Computed values

O3PtZn (#148) by r2SCAN, with polar phonons by Feynman's polaron -> Fröhlich polaron mass for electrons 1.569 m0, hole large-polaron effective mass 2.224 m0
Ga2Se3 (R3m) by r2SCAN+rVV10 -> formation enthalpy -0.61 eV atom⁻¹; vs expt.: Ga2Se3 (phase not stated): formation enthalpy = -406 kJ/mol, or -0.8416 eV/atom
CsRbHfCl6 (F-43m) by DFT (r2SCAN) -> D_calc 3.65 g/cc, decomposition energy ΔE_d (compound minus competing phases) 2 meV per atom, cohesive energy per atom 4.05 eV atom⁻¹
KSnP (P63mc) by r2SCAN+rVV10 -> theoretical smallest direct gap 1.27 eV
CrSe3Tb (#62) by DFT (r2SCAN) -> hole effective mass in the heaviest direction 1.61 m0, vertical energy spacing from the valence band edge to the next band below 0.47 eV, smallest vertical gap to the next band up among states near the conduction band edge 0.21 eV, closest approach in energy of the top valence band to the next lower band around the VBM 0.21 eV, energy separation between the CBM and the opposite-spin conduction band edge 0.00 eV, depth of the highest opposite-spin valence state below the valence band maximum 0.00 eV
BN (P63/mmc) by hybrid DFT (HSE06) -> theoretical smallest direct gap 6.08 eV; vs expt.: BN (hexagonal (layered), P63/mmc): smallest direct gap = 6.42 eV (film, 300 K, photocurrent excitation spectroscopy)
ZnAl2GeN4 (Pc) by r2SCAN+rVV10 -> D_calc 4.76 g/cc, decomposition energy ΔE_d (compound minus competing phases) 8 meV per atom, cohesive energy per atom 5.08 eV atom⁻¹
Cl8Mn3 (#3) by r2SCAN+rVV10 -> smallest vertical gap to the next band up among states near the conduction band edge 0.30 eV, closest approach in energy of the top valence band to the next lower band around the VBM 0.11 eV